Computed values

Task: estimate the DFT (PBEsol) result for SrLaSi₄ (P2/c, #13) (remark: doubtful: it includes the strain energy of another functional's geometry).
Answer: formation energy from the elements -0.61 eV per atom

Q: What does HSE06@PBE give for the (010) surface of ZrSiN2F2 (Fdd2) (9.8 Å film)?
A: The electron affinity (EA) is 2.73 eV.

Q: What does DFT (PBEsol) give for SrZnNF(100) surface (P4/nmm, #129) (3.7 Å slab)?
A: The average nearest-neighbor distance is 2.185 Å, the film thickness measured between the outermost atomic centers is 2.465 Å and the smallest interatomic separation is 2.014 Å.

Task: estimate the DFT (PBEsol) result for a neutral vacant Hf site (Va_Hf) in HfPtSi₂ (Pmn2₁, #31) (32-atom supercell, referenced to the pure elements).
Answer: formation energy E_f 2.43 eV

Task: estimate the DFT (PBEsol) result for a (0001) film of CrSn2 (about 7 Å thick) (remark: doubtful).
Answer: spin polarization near the Fermi level -0.23 %

Q: What does DFT (LDA) give for a sheet of NaTiWO4 (P3m1) (1 layer)?
A: The density of electronic states g(E) within roughly 0.2 eV on either side of the Fermi level is 0.507 states/eV per atom, the spin polarization near the Fermi level is 27.89 % and the maximum spin magnetic moment on a single atom is 0.506 Bohr magnetons.

Task: estimate the DFT (LDA) result for a sheet of WSSe (R3m, #160) (2L) (remark: doubtful).
Answer: ionisation energy 5.85 eV

Task: estimate the EAM (force field) result for Nb.
Answer: mean atomic volume 18.1 Å^3/atom
As measured, it has a volume of 18.56 Å³/atom (diffraction).

Q: What does DFT (PBE) give for TiPtSi2 (Pmn21)?
A: The density of electronic states g(E) within roughly 0.2 eV on either side of the Fermi level is 0.370 states/eV per atom.

Q: What does BLYP give for LiFeP (P4/nmm, #129)?
A: The density of electronic states g(E) within roughly 0.4 eV on either side of the Fermi level is 0.559 states/eV per atom.

Task: estimate the WC result for TiCo2NiSi2 (Pmc21).
Answer: density of electronic states g(E) within roughly 0.4 eV on either side of the Fermi level 0.675 states/eV per atom

Q: What does PBE0 give for RuTeSe (P2₁3, #198) (remark: doubtful: it includes the strain energy of another functional's geometry)?
A: The energy of mixing ΔE_mix (reference states: RuTe₂ and RuSe₂, both in space group Pa3̄) is 9.442 meV per atom.

Task: estimate the DFT (PBEsol) result for MoMn(010) surface (Cmmm, #65) (4.2 Å slab).
Answer: workfunction 4.64 eV

Task: estimate the r2SCAN+rVV10 result for the (100) surface of W4Mo (C2/m) (19.3 Å film).
Answer: workfunction 4.43 eV

Task: estimate the DFT (PBEsol) result for a (001) film of CoP (about 11 Å thick, with arsenic in place of the outermost phosphorus).
Answer: workfunction 4.85 eV

Task: estimate the HSE06@PBE result for a sheet of Y2Se3.
Answer: electron affinity (EA) 4.13 eV